Simulation summary

formula & symmetry & case & method & remark & result & experiment \\
\hline
orthorhombic ordered Hf$_{0.5}$Zr$_{0.5}$Ge & #65 & at 5 gigapascals & DFT-PBEsol & - & density of states within about 0.2 eV of the Fermi level 0.407 states/eV per atom; mean Fermi velocity 4.581 10⁵ m/s & - \\
CoAl2 & P-3m1 & - & SevenNet-0 (machine-learned potential) & - & shear modulus (Hill average) 29.56 GPa; Young's modulus (Hill average) 83.90 GPa; elastic constant C11 213.3 GPa; elastic constant C12 151.9 GPa; elastic constant C13 142.5 GPa; elastic constant C33 262.8 GPa & - \\
hexagonal intermetallic TiAl & #187 & -1.6% (11$\bar{2}$0) biaxial strain & DFT-PBE & - & volume 16.6 Å³ per atom & - \\
Pb2SSe & C2/m & - & PET-OMat-S (machine-learned potential) & - & energy relative to the C2/m order -1.916 meV/atom & - \\
monoclinic tungsten nitride WN & #12 & - & DFT-PBE & doubtful: it includes the strain energy of another functional's geometry & energy relative to the P63mc structure 88.03 meV/atom & - \\
tetragonal intermetallic Ir$_{2}$Pd & #139 & -2% axial strain in the [001] direction & DFT-PBE & - & density of states within about 0.2 eV of the Fermi level 1.288 states/eV per atom; energy relative to the unstrained cell 4.375 meV/atom; uniaxial stress, positive in tension -5.102 GPa & - \\
sphalerite ZnTe & - & - & HSE06@PBE & - & theoretical band gap 2.19 eV & band gap 2.39 eV (2 K) \\
monoclinic TaVGe$_{2}$Si$_{2}$ & #5 & - & DFT-PBEsol & - & density of states within about 0.2 eV of the Fermi level 0.480 states/eV per atom & - \\
trigonal ordered Cd$_{0.5}$Zn$_{0.5}$Te & #156 & +0.5% (0001) biaxial strain & PET-MAD-S 1.6 (machine-learned potential) & - & lowest optical phonon at the zone centre (negative if imaginary) 33.76 cm⁻¹ & - \\
tetragonal intermetallic NiMn & #123 & with the lattice vectors of NiPt & DFT (LDA) & - & theoretical band gap 0.00 eV & unstrained NiMn (L1_0, P4/mmm): band gap 0 eV (a metal, no gap) \\
fergusonite TaLuO$_{4}$ & #15 & - & DFT-PBE & - & elastic Debye temperature 389.6 K & - \\
rhombohedral BP & #166 & - & HSE06@PBE & - & theoretical band gap 1.45 eV & BP (adamantine, F-43m): band gap 2.0 eV (300 K) \\
orthorhombic VZrSiGe & #25 & - & PET-OMat-S (machine-learned potential) & - & energy of formation -0.40 eV per atom & - \\
tetragonal Ba$_{2}$PTaO$_{6}$ & #123 & - & SevenNet-0 (machine-learned potential) & doubtful: it relaxed to a cell whose proportions differ from the given one's by over 8%; without LO-TO splitting & top optical phonon 630 cm⁻¹ & - \\
orthorhombic intermetallic CoCu$_{3}$ & #65 & +3% equibiaxial strain in (001), other strain components zero & DFT-PBEsol & - & largest spin moment on one atom 1.422 μB; energy relative to the unstrained cell 22.95 meV/atom; mean in-plane stress, positive in tension 10.49 GPa & - \\
PbSn4Te5 & I4/mmm & +1% uniaxial strain along [100] & rSCAN & - & volume 33.1 Å³ per atom & - \\
TaZrSi2 & R-3m & +1% biaxial strain in the (0001) plane & WC & - & theoretical band gap 0.00 eV & - \\
monoclinic niobium cobalt nickel silicide NbCo$_{4}$Ni$_{3}$Si$_{4}$ & #6 & - & PET-OMat-S (machine-learned potential) & - & lowest optical phonon at the zone centre (negative if imaginary) 66.35 cm⁻¹ & - \\
monoclinic ordered InGa$_{0.5}$Al$_{0.5}$Se$_{3}$ & #8 & - & DFT (LDA) & - & theoretical band gap 0.38 eV & - \\
hexagonal WNbS$_{2}$Te$_{2}$ & #187 & [11$\bar{2}$0], [0001] shear strain component = +1.5% & LAK & - & theoretical band gap 0.00 eV & - \\
trigonal In$_{3}$NPAs & #156 & - & PET-MAD-S 1.6 (machine-learned potential) & - & volume 22.9 Å³ per atom & - \\
orthorhombic hafnium tin oxide HfSnO$_{4}$ & #65 & -1% (001) biaxial strain & DFT-PBE & - & volume 12.5 Å³ per atom & - \\
tetragonal ordered Ba$_{0.5}$Sr$_{0.5}$HfO$_{3}$ & #123 & at 5 gigapascals & DFT (LDA) & - & volume 13.4 Å³ per atom & - \\
hexagonal titanium molybdenum sulfide TiMoS$_{4}$ & #187 & -3% (0001) biaxial strain & r2SCAN+D3(BJ) & doubtful & density of states within about 0.2 eV of the Fermi level 0.109 states/eV per atom & - \\